DFT results

Formula & Space group & System & Theory & Remark & Result & experiment \\
\hline
barium aluminum selenide (BaAl4Se7) & Pc, No. 7 & neutral selenium vacancy (V_Se) (site 4 of 7), 24-atom cell & HSE06 & - & computed widest gap near the Fermi level 2.806 eV; computed gap between filled and empty levels 2.806 eV & - \\
CsClF2 & Pnnm, No. 58 & - & GW (G0W0@r2SCAN) & - & computed widest gap near the Fermi level 8.374 eV; computed gap between filled and empty levels 8.374 eV & - \\
ZrSHCl & R3m, No. 160 & neutral zirconium vacancy (V_Zr), 28-atom cell & DD-RSH-CAM & - & computed widest gap near the Fermi level 2.555 eV; computed gap between filled and empty levels 0.000 eV & - \\
silver titanium selenide (Ag4TiSe4) & I-42m, No. 121 & hafnium dopant on a titanium site (Hf_Ti), 1 in 4 & optB88-vdW & - & computed widest gap near the Fermi level 0.791 eV; computed gap between filled and empty levels 0.791 eV & - \\
AlCa2GeP & P2_1/m, No. 11 & neutral aluminum vacancy (V_Al), 30-atom cell & HSE06 & - & computed widest gap near the Fermi level 0.402 eV; computed gap between filled and empty levels 0.000 eV & - \\
rubidium carbide (RbC) & Pnma, No. 62 & neutral carbon vacancy (V_C) (5-fold site), 32-atom cell & HISS & - & computed widest gap near the Fermi level 1.900 eV; computed gap between filled and empty levels 1.900 eV; net spin moment of the cell 2 μB; largest spin moment on one atom 1.603 μB & - \\
NbRb3SeTe3 & R3m, No. 160 & - & DD-r2SCANH & - & computed widest gap near the Fermi level 2.520 eV; computed gap between filled and empty levels 2.520 eV & - \\
Ga6P5Sb & Cm & neutral Ga-on-P antisite (site 3 of 3), 36-atom cell & HLE16 & - & computed widest gap near the Fermi level 0.421 eV; computed gap between filled and empty levels 0.036 eV & - \\
Sn3Pb3S4Se2 & P-1, No. 2 & - & HSE06 & - & computed widest gap near the Fermi level 0.220 eV; computed gap between filled and empty levels 0.220 eV & - \\
yttrium scandium nitride (YScN2) & C2/m, No. 12 & - & HSE06 & - & computed widest gap near the Fermi level 1.033 eV; computed gap between filled and empty levels 1.033 eV & - \\
Cd3HgZn4S8 & Pm & Au substituting for Zn (site 1 of 4), 1 in 8 & HSE12 & doubtful & computed widest gap near the Fermi level 1.262 eV; net spin moment of the cell 1 μB; largest spin moment on one atom 0.249 μB & - \\
Ag2Al2S3Te & C2 & Se substituting for S (site 2 of 2), 5.56% Se & DD-r2SCANH & doubtful: differences from other cells or methods may come from unequal k-meshes, smearings or other settings & computed widest gap near the Fermi level 3.099 eV; computed gap between filled and empty levels 3.099 eV & - \\
Cd6S5Se & P2/m & - & HISS & - & computed widest gap near the Fermi level 1.246 eV; computed gap between filled and empty levels 1.246 eV & - \\
In2GaP3 & Pmn21 & - & PBEsol & - & computed widest gap near the Fermi level 0.771 eV; computed gap between filled and empty levels 0.771 eV & - \\
diamond (carbon) & - & - & DSH & - & computed widest gap near the Fermi level 5.635 eV; computed gap between filled and empty levels 5.635 eV & band gap = 5.3 eV (diamond, 300 K) \\
BiSc2SbTe6 & P1, No. 1 & bromine dopant on a tellurium site (Br_Te) (site 4 of 6), 1 in 18 & HSE06+D3(BJ) & - & computed widest gap near the Fermi level 1.062 eV; computed gap between filled and empty levels 0.000 eV & - \\
Ga6InP3As4 & P1, No. 1 & - & HSE06 & - & computed widest gap near the Fermi level 1.582 eV; computed gap between filled and empty levels 1.582 eV & - \\
K2NiF4-type strontium orthotitanate & - & sodium dopant on a titanium site (Na_Ti), 1 in 5 & HSE06 & - & computed widest gap near the Fermi level 2.792 eV; computed gap between filled and empty levels 0.047 eV; net spin moment of the cell 3 μB; largest spin moment on one atom 0.721 μB & undoped Sr2TiO4 (K2MgF4-type layered perovskite, I4/mmm): band gap = 3.46 eV (powder, diffuse reflectance spectroscopy) \\
chalcopyrite zinc silicon arsenide & - & gold dopant on a silicon site (Au_Si), 1 in 10 & r2SCAN+rVV10 & - & computed widest gap near the Fermi level 1.068 eV; computed gap between filled and empty levels 0.000 eV & undoped ZnSiAs2 (chalcopyrite, I-42d): band gap = 1.7 eV (300 K, direct) \\
barium scandium oxide (Ba2Sc2O5) & P4/mmm, No. 123 & yttrium dopant on a scandium site (Y_Sc), 1 in 8 & r2SCAN & - & computed widest gap near the Fermi level 1.994 eV; computed gap between filled and empty levels 1.994 eV & - \\
scandium(III) telluride & C2/m, No. 12 & neutral tellurium self-interstitial (Te_i), 30-atom cell & vdW-DF3-opt2 & - & computed widest gap near the Fermi level 0.225 eV; computed gap between filled and empty levels 0.225 eV & - \\
Ag4TeO4S & P2_13, No. 198 & - & HISS & - & computed widest gap near the Fermi level 2.040 eV; computed gap between filled and empty levels 2.040 eV & - \\
Zn3GeTe2F6 & C2, No. 5 & bismuth dopant on a tellurium site (Bi_Te), 25% Bi & LDA & - & computed widest gap near the Fermi level 1.040 eV; computed gap between filled and empty levels 0.000 eV & - \\
VCu3S2Te2 & Cmm2, No. 35 & silver dopant on a copper site (Ag_Cu) (site 2 of 2), 1 in 12 & HSE06 & - & computed widest gap near the Fermi level 1.300 eV; computed gap between filled and empty levels 1.300 eV & - \\